First-principles data

| Compound | Space group | Case | Functional | Remark | Result | expt. |
|---|---|---|---|---|---|---|
| rhombohedral BiI₃ | - | sheet, layer count 1 | PBE0@PBE | doubtful: the k-points may have missed a band edge, or a crossing of bands | VBM depth below vacuum 7.36 eV | BiI3 (R-3): ionisation energy 6 eV (film, ultraviolet photoelectron spectroscopy) |
| D023 ZrAl3 | I4/mmm | - | EAM (force field) | - | average volume per atom 18.5 Å^3/atom | volume 17.34 Å³/atom (diffraction) |